First-principles data

Formula, Space group, Case, Theory, Remark, Result, expt.
U2N2Te, I4/mmm, shear strain of +3.6% between the [100] and [001] directions, GGA-PBEsol, -, density of states within about 0.2 eV of the Fermi energy 1.451 states/eV per atom; spin polarization ratio near the Fermi energy 97.91 %; largest atomic spin magnetic moment 1.458 μ_B; strain energy 2.820 meV atom⁻¹; stress in shear 1.375 GPa, -
PdTa2Se6, C2/m, -, rev-vdW-DF2, -, density of states within about 0.2 eV of the Fermi energy 0.507 states/eV per atom, -
Mn3N2, I4/mmm, +2% biaxial strain in the (001) plane, r2SCAN+SOC, not the ground state, density of states within about 0.2 eV of the Fermi energy 0.515 states/eV per atom; largest atomic spin magnetic moment 3.140 μ_B; largest magnitude of the atomic orbital moment μ_L 0.009 μ_B, "unstrained Mn3N2 (I4/mmm): ordered moment = 3.4 μB (for Mn, 11 K, neutron powder diffraction)"
PdAl, P213, -, HISS+SOC, -, density of states within about 0.2 eV of the Fermi energy 0.216 states/eV per atom, -
V2Pt3, Immm, pressurized to 4.5 GPa, BEEF-vdW, -, density of states within about 0.2 eV of the Fermi energy 0.880 states/eV per atom, -
AuCu5, P-62m, -, GGA-PBEsol, -, density of states within about 0.2 eV of the Fermi energy 0.315 states/eV per atom, -
MoNi2Ag, P4/mmm, -, LDA, -, density of states within about 0.2 eV of the Fermi energy 0.697 states/eV per atom; average v_F 4.264 10⁵ m/s, -
Ti6RuTeSe, P-6, -, LDA, -, density of states within about 0.2 eV of the Fermi energy 1.066 states/eV per atom, -
Pt2Pd3Si4, P3m1, -, HISS, -, density of states within about 0.2 eV of the Fermi energy 0.254 states/eV per atom, -
Sc3Pd2Al4, P-6, at the lattice parameters of Sc3Pd2In4, AM05, -, density of states within about 0.2 eV of the Fermi energy 0.447 states/eV per atom, -
Fe2Pt5Ni3, C2/m, +2% uniaxial strain along [010], GGA-PBEsol, -, density of states within about 0.2 eV of the Fermi energy 1.043 states/eV per atom; spin polarization ratio near the Fermi energy -37.79 %; largest atomic spin magnetic moment 2.944 μ_B; strain energy 2.193 meV atom⁻¹; uniaxial normal stress (compression negative) 2.808 GPa, -
MnFe2Co4Ni2, P3m1, at the lattice parameters of MnFe2Co4Pd2, GGA-PBEsol, doubtful, density of states within about 0.2 eV of the Fermi energy 1.366 states/eV per atom; spin polarization ratio near the Fermi energy -50.20 %; largest atomic spin magnetic moment 2.657 μ_B, -
NiPd2CuSn4, C2/m, +2.4% [001] uniaxial strain, r²SCAN, -, density of states within about 0.2 eV of the Fermi energy 0.452 states/eV per atom; strain energy 2.181 meV atom⁻¹; uniaxial normal stress (compression negative) 1.472 GPa, -
TiWPt2Al4, Pmm2, under biaxial strain of -1% in the (001) plane, rMS-RPBEl, -, density of states within about 0.2 eV of the Fermi energy 0.493 states/eV per atom, -
SmBi2O4Cl, P4/mmm, -, GGA-PBEsol, -, density of states within about 0.2 eV of the Fermi energy 0.744 states/eV per atom; spin polarization ratio near the Fermi energy 99.47 %; largest atomic spin magnetic moment 4.965 μ_B, -
Rh2Ni3, Immm, under biaxial strain of +1.5% in the (001) plane, r²SCAN, -, density of states within about 0.2 eV of the Fermi energy 1.022 states/eV per atom; spin polarization ratio near the Fermi energy -62.92 %, -
YPd2Sn2, I4/mmm, -, HSE, -, density of states within about 0.2 eV of the Fermi energy 0.394 states/eV per atom, -
Ru2PtNiAl4, P4mm, -, AM05, -, density of states within about 0.2 eV of the Fermi energy 0.445 states/eV per atom, -
Zr4Pd5In, P4/mmm, -1% [110] uniaxial strain, r²SCAN, -, density of states within about 0.2 eV of the Fermi energy 0.914 states/eV per atom; strain energy 0.542 meV atom⁻¹; uniaxial normal stress (compression negative) -0.850 GPa, -
HfFe4Pt, F-43m, ↑↑ spin arrangement, GGA-PBEsol, -, density of states within about 0.2 eV of the Fermi energy 0.873 states/eV per atom; spin polarization ratio near the Fermi energy -24.09 %; largest atomic spin magnetic moment 1.923 μ_B, -
Ta3V2CN4, P3m1, -, rVV10, -, density of states within about 0.2 eV of the Fermi energy 0.375 states/eV per atom, -
AuPd4In, Cmmm, -, r²SCAN, -, density of states within about 0.2 eV of the Fermi energy 0.369 states/eV per atom; isotropic shear modulus μ (Hill approximation) 44.47 GPa; Young's modulus (Voigt–Reuss–Hill average) 122.2 GPa; Poisson's ratio (Hill) 0.374; longitudinal sound speed in the polycrystalline material 4.172 km/s; polycrystalline shear wave velocity 1.871 km/s, -
Ba5AgZn4, P4/mmm, -, LDA, -, density of states within about 0.2 eV of the Fermi energy 0.852 states/eV per atom, -
RhCo6Pt, P-6m2, -, HSE, -, density of states within about 0.2 eV of the Fermi energy 0.286 states/eV per atom; spin polarization ratio near the Fermi energy -26.06 %; largest atomic spin magnetic moment 2.248 μ_B, -